Crystal & Space group & Case & Method & Remark & Result & observed \\
\hline
ordered In0.25Ga0.25Al0.5Sb & No. 25 & - & SCAN & - & calculated band gap 0.56 eV & - \\
ScZrRuPt & F$\bar{4}$3m & - & HSE & without LO-TO splitting & highest-frequency Γ mode without LO–TO splitting 249 1/cm & - \\
MgHg$_{2}$Te$_{3}$ & I$\bar{4}$m2 & - & r²SCAN & - & atomic volume 34.9 Å³/atom & - \\
Cd$_{2}$TiSe$_{2}$S$_{2}$ & Fmm2 & - & HSE & - & atomic volume 27.9 Å³/atom & - \\
SrAuSi$_{3}$ & Fmm2 & - & HSE & - & calculated band gap 0.00 eV & SrAuSi3 (I4mm): band gap 0 eV (a metal, no gap) \\
Pb6S5Se & C2/m & - & r²SCAN & doubtful & hole eff. mass (directional harmonic avg.) 0.147 mₑ & - \\
Ti2AgAl8 & P4/mmm & - & r²SCAN & - & formation energy -0.24 eV per atom & - \\
In$_{4}$Al$_{2}$PAs$_{5}$ & P3m1 & - & mBEEF & - & formation energy -0.42 eV per atom & - \\
NaCdAs & F-43m & - & SOGGA & - & lowest Γ-point phonon frequency excluding acoustic modes (imaginary reported as negative) 133.0 1/cm & - \\
MgCdZnO$_{3}$ & P3m1 & - & PBEsol+U & - & electron effective mass 0.17 mₑ & - \\
ZrFe$_{4}$Au & F$\bar{4}$3m & under biaxial strain of -1% in the (001) plane & r²SCAN & - & lowest Γ-point phonon frequency excluding acoustic modes (imaginary reported as negative) 115.1 1/cm & - \\
In$_{3}$NbO$_{4}$ & Imm2 & - & GGA-PBEsol & - & cell parameter a 6.215 Å; lattice constant b 7.806 Å; c 6.103 Å; density 5.623 g/cc; average nearest-neighbor distance 2.035 Å & - \\
YAgSe$_{2}$ & P3m1 & - & SCAN+rVV10 & - & atomic volume 25.9 Å³/atom & - \\
ZrMoZn$_{4}$ & F$\bar{4}$3m & under biaxial strain of +1% in the (111) plane & r²SCAN & without LO-TO splitting & highest-frequency Γ mode without LO–TO splitting 315 1/cm & - \\
SrPbSO6 & P312 & - & TASK & - & calculated minimum direct band gap 2.613 eV & - \\
Ru2GeAl & P4/mmm & on the lattice of Ru2GeSn & HSE & - & calculated band gap 0.00 eV & - \\
yttrium monoaluminate & Imma & uniaxial strain ε = -2% along [100] & SCAN+rVV10 & - & calculated band gap 4.92 eV & - \\
Ni9GaGe2 & P-3m1 & - & HSE & doubtful & atomic volume 11.3 Å³/atom & - \\
Li$_{2}$ClI & I$\bar{4}$2d & +3% (001) biaxial strain, out-of-plane dimension fixed & vdW-DF3-opt1 & - & strain energy E$_{s}$ 5.428 meV per atom; mean in-plane stress (negative in compression) 1.165 GPa & - \\
rock-salt InN & Fm-3m & +1% uniaxial strain along [111] & HSE & - & calculated band gap 0.96 eV & InN (phase not stated): band gap 0.7 eV (298 K, low doping, approximate) \\
CoAuCu & P3m1 & - & PBEsol+SOC & - & mean density of states in a window of roughly ±0.2 eV centred on E$_{F}$ 0.967 states/eV per atom; largest on-site spin moment 1.727 μ_B; maximum magnitude of the site-projected orbital moment 0.111 μ_B & - \\
BeZn$_{2}$S$_{3}$ & Imm2 & pressurized to 3 GPa & DFT-LDA & - & lowest Γ-point phonon frequency excluding acoustic modes (imaginary reported as negative) 91.91 1/cm; mean clamped-ion dielectric constant 5.980; n$_{avg}$ (long-wavelength limit, mean over directions) 2.445 & - \\
HfZr$_{3}$In$_{2}$ & P$\bar{3}$m1 & - & HSE & - & atomic volume 22.2 Å³/atom & - \\
MgCd$_{5}$S$_{4}$TeSe & Cm & - & r²SCAN & - & formation energy -0.87 eV per atom & - \\